{"compound": "zircon-type EuVO₄", "method": "BEEF-vdW", "V/N [Å^3/atom]": 14.8}
{"compound": "M'-YTaO4", "space_group": "P2/c", "expt.": "volume = 12.22 Å³/atom (diffraction)", "method": "DFT (LDA)", "V/N [Å^3/atom]": 11.7}
{"compound": "NaV₂O₄", "space_group": "#15", "expt.": "volume = 11.58 Å³/atom (293 K, diffraction)", "method": "SCAN", "V/N [Å^3/atom]": 11.6}
{"compound": "MoSi2-type OsAl₂", "method": "RPBE", "V/N [Å^3/atom]": 14.3}